Calculations on ZrNbB4 (space group P6/mmm) with r2SCAN yield a density of 6.471 g/cm³, a mean distance to the nearest neighbour of 2.037 Å, a lattice constant a of 3.132 Å, a lattice constant c of 6.866 Å and a mean distance from the Zr site to its 12 nearest neighbours of 2.533 Å.
Calculations on Al$_{2}$PSb (space group R3m) with PBE0@PBE yield a calculated smallest direct gap of 1.673 eV.
With vdW-DF-cx, we obtain for Heusler LuCu$_{2}$In (space group Fm-3m) a density of states within about 0.2 eV of the Fermi level of 0.331 states/eV per atom and a mean Fermi velocity of 7.219 10⁵ m/s.
With PBE, we obtain for Tm$_{2}$MnGe$_{3}$ (thulium manganese germanide) (space group C2/m) (remark: 4f levels left out) a calculated gap between filled and empty bands at the mesh's k-points, which can be wider than the band gap (0 if under 0.1 eV) of 0.00 eV.
Calculations on Zn$_{2}$SnGeO$_{6}$ (space group R3) (uniaxial strain ∥ [0001]: +1.5%) with PBEsol+D3(BJ) yield a mean electron mass of 0.20 m_e.
With PBE, we obtain for CdZnS$_{2}$ (cadmium zinc sulfide) (space group P3m1) (biaxial ε$_{∥}$ = -3%, (0001) plane) a lattice constant a of 3.886 Å, a lattice constant c of 20.28 Å, a density of 4.542 g/cm³, a mean distance to the nearest neighbour of 2.401 Å, a shortest distance from S to its first shell of neighbours of 2.335 Å and a longest distance from S to its first shell of neighbours of 2.538 Å.
Calculations on Mg$_{3}$Zn$_{5}$S$_{7}$Se (space group P3m1) (biaxial ε$_{∥}$ = +1%, (11-20) plane) with PBEsol yield a calculated band gap of 1.6 eV.
With PBEsol, we obtain for Pt$_{6}$GeSi$_{2}$ (space group P-62m) (uniaxial strain ∥ [11-20]: -2%) a lattice constant a of 6.624 Å, a lattice constant c of 3.533 Å, a density of 16.30 g/cm³, a mean distance to the nearest neighbour of 2.429 Å, a shortest distance from Pt to its first shell of neighbours of 2.352 Å and a longest distance from Pt to its first shell of neighbours of 2.889 Å.
With SevenNet-0 (machine-learned potential), we obtain for 10H-zinc sulfide (uniaxial strain ∥ [0001]: +1.2%) an energy relative to the unstrained cell of 0.948 meV/atom and a uniaxial stress, positive in tension of 1.254 GPa.
With PW91, we obtain for FeCoMnNi (space group Pmmm) (on the lattice of FeCoPtNi) a density of states within about 0.2 eV of the Fermi level of 1.251 states/eV per atom, a mean Fermi velocity of 2.596 10⁵ m/s, a spin polarisation near the Fermi level of -43.22 % and a largest spin moment on one atom of 3.153 μB.
Calculations on beta-lithium antimonide (lattice parameters set to Li$_{3}$Bi values) with vdW-DF-C09 yield a bulk modulus of 25 GPa.
Calculations on paraguanajuatite (bismuth selenide) with optB88-vdW yield a calculated band gap of 0.3 eV. Experimentally, Bi2Se3 (R-3m) has a band gap of 0.27 eV (tetradymite, 298 K).
With PBE, we obtain for GeSiO$_{4}$ (space group Cmmm) (uniaxial strain ∥ [100]: +0.5%) a static permittivity of 14.
With PBEsol, we obtain for YGaAlN$_{3}$ (yttrium gallium aluminum nitride) (space group Cm) (sheared by +3% between the [001] and [100] axes) an energy relative to the unstrained cell of 3.206 meV/atom and a shear stress of 2.688 GPa.
With PBEsol, we obtain for CdMg$_{3}$Te$_{4}$ (cadmium magnesium telluride) (space group Cm) a lowest optical phonon at the zone centre (negative if imaginary) of 31.17 cm⁻¹, a mean electronic relative permittivity of 6.192 and a long-wavelength refractive index (mean over directions) of 2.489.
Calculations on Bi$_{2}$VAsO$_{8}$ (space group I-4) with PET-OMat-S (machine-learned potential) yield a volume of 13 Å³/atom.
With PBEsol, we obtain for Y$_{2}$HfSiO$_{7}$ (space group Cm) (remark: doubtful) a hole mass (harmonic mean over directions) of 1.633 m_e.
With r2SCAN, we obtain for Na$_{5}$F$_{3}$Cl$_{2}$ (space group R-3m) (under 3 GPa pressure) a lattice constant a of 3.474 Å, a lattice constant c of 42.13 Å, a density of 2.748 g/cm³, a mean distance to the nearest neighbour of 2.397 Å and a mean distance from the Na site to its 6 nearest neighbours of 2.457 Å.
With SevenNet-l3i5 (machine-learned potential), we obtain for body-centered cubic tin a volume of 28 Å³/atom. In the lab, Sn (I41/amd) shows a volume of 27.05 Å³/atom (diffraction).
With PBEsol, we obtain for hexagonal FeTe (space group P63/mmc) (started as P63/mmc) a net moment of 0.7 μB/atom.
Calculations on CdHgSe2 (space group R3m) with Stillinger-Weber (force field) (remark: without LO-TO splitting) yield a top optical phonon of 249 cm-1.
With PBEsol+SOC, we obtain for W$_{2}$NbMoGe$_{2}$Si$_{6}$ (space group Pm) a density of states within about 0.4 eV of the Fermi level of 0.236 states/eV per atom.
Calculations on rutile-type zirconia (+2.4% (100) biaxial strain, out-of-plane dimension fixed) with PET-OMat-S+D3(BJ) (machine-learned potential) yield an energy relative to the unstrained cell of 21.32 meV/atom and a mean in-plane stress, positive in tension of 10.49 GPa.
Calculations on As$_{2}$Te$_{2}$ClI (space group P3m1) with GW (G0W0 from PBEsol) yield a calculated smallest direct gap of 1.154 eV.
Calculations on HfSiC$_{2}$ (space group R3m) (biaxial ε$_{∥}$ = +3%, (0001) plane) with PBEsol (remark: doubtful) yield a hole mass (harmonic mean over directions) of 2.685 m_e and an energy relative to the unstrained cell of 23.30 meV/atom.
Calculations on Ag$_{3}$In$_{3}$Sn$_{2}$ intermetallic (space group Pmm2) (under 4 GPa pressure) with r2SCAN yield a longest distance from Ag to its first shell of neighbours of 3.279 Å and a change in volume of -6.210 %.
With r2SCAN, we obtain for Cs$_{4}$As$_{3}$Cl$_{3}$ (space group Cm) (biaxial ε$_{∥}$ = +1%, (001) plane) a longest distance from Cl to its first shell of neighbours of 3.660 Å.
With rSCAN, we obtain for MoRu intermetallic (space group P-6m2) a density of states within about 0.2 eV of the Fermi level of 0.854 states/eV per atom and a mean Fermi velocity of 5.179 10⁵ m/s.
With PBE0@PBE, we obtain for Tl$_{2}$CdSe$_{2}$O$_{6}$ (space group R-3m) (lattice parameters set to K$_{2}$CdSe$_{2}$O$_{6}$ values) a calculated band gap of 4.7 eV.
Calculations on NbMoS$_{4}$ (niobium molybdenum sulfide) (space group P-3m1) (biaxial ε$_{∥}$ = +1.6%, (0001) plane) with r2SCAN+D3(BJ) yield an energy relative to the unstrained cell of 7.565 meV/atom and a mean in-plane stress, positive in tension of 4.091 GPa.
Calculations on LaFePtGe$_{2}$ (lanthanum iron platinum germanide) (space group I-4m2) (biaxial ε$_{∥}$ = -1.5%, (001) plane) with PBE yield a lattice constant a of 4.257 Å, a lattice constant c of 10.42 Å, a density of 9.411 g/cm³, a mean distance to the nearest neighbour of 2.646 Å, a shortest distance from Ge to its first shell of neighbours of 2.486 Å and a longest distance from Ge to its first shell of neighbours of 2.642 Å.
With PET-OMAD-S (machine-learned potential), we obtain for B2 AlPd a volume of 14 Å³/atom.